Computed values

1. orthorhombic Zn$_{4}$HgTe$_{5}$ (Imm2, orthorhombic): mBJ theoretical minimum direct band gap 1.668 eV
2. hexagonal ScSeH (P-6m2, hexagonal): LDA elastic Debye temperature θ$_{D}$ 569.8 K
3. TaIr (P4/mmm): mBEEF DOS near E$_{F}$ (about ±0.2 eV) 0.682 states/eV per atom, mean Fermi velocity ⟨v$_{F}$⟩ 6.787 10⁵ m/s
4. tetragonal ScY$_{2}$Zn (P4/mmm, tetragonal): PET-MAD-S 1.6 (machine-learned potential) single-crystal elastic constant C44 41.89 GPa, Poisson's ratio from the Hill-averaged bulk and shear moduli 0.267, longitudinal wave velocity of the polycrystalline aggregate 4.293 km/s, polycrystalline shear wave velocity 2.420 km/s, elastic Debye temperature θ$_{D}$ 270.5 K
5. cubic Ni$_{4}$ScMg (F-43m, cubic): HSE06 DOS near E$_{F}$ (about ±0.4 eV) 0.460 states/eV per atom
6. FeSi-type RuGe, (111) biaxial strain, ε = +0.75%: HSE06 theoretical band gap 0.61 eV; vs lab value: unstrained RuGe (B20 cubic, P213): band gap 0.15 eV (ceramic, electrical resistivity)
7. monoclinic PbSn$_{2}$Si (C2, monoclinic), at the lattice parameters of Sn$_{2}$GeSi: HSE06 (remark: doubtful) theoretical minimum direct band gap 0.443 eV
8. Mg2Sb2O7 (C2/m): LDA theoretical band gap 1.90 eV
9. VRuIr6 (P4/mmm): OFR2 formation energy -0.24 eV atom⁻¹
10. orthorhombic Co$_{3}$Mo (Pmmn, orthorhombic): PBEsol (remark: without LO-TO splitting) highest Γ-point phonon frequency 297 cm^-1
11. tetragonal PtMn$_{2}$Cr (P4/mmm, tetragonal): r²SCAN (remark: doubtful: it relaxed to a cell whose proportions differ from the given one's by over 8%) formation energy -0.07 eV atom⁻¹
12. orthorhombic PtIr$_{3}$Mo$_{4}$ (Cmm2, orthorhombic): PET-OMat-S (machine-learned potential) bulk modulus K 291 GPa
13. monoclinic OsRb$_{2}$O$_{2}$F$_{4}$ (C2/m, monoclinic): HSE06 theoretical band gap 3.18 eV
14. monoclinic NbTaBa$_{2}$O$_{7}$ (Cm, monoclinic): r²SCAN theoretical density 4.877 g/cm3, average nearest-neighbor distance 1.992 Å, a 7.980 Å, cell length b 10.53 Å, c-axis lattice parameter 5.463 Å, cell angle beta (conventional cell) 101.6 degrees
15. tetragonal Au$_{8}$TiZr (P4/m, tetragonal): WC (remark: doubtful) DOS near E$_{F}$ (about ±0.2 eV) 0.525 states/eV per atom
16. orthorhombic TiHf$_{2}$N$_{3}$ (Immm, orthorhombic): r2SCAN+rVV10 average volume per atom 10.9 Å³ per atom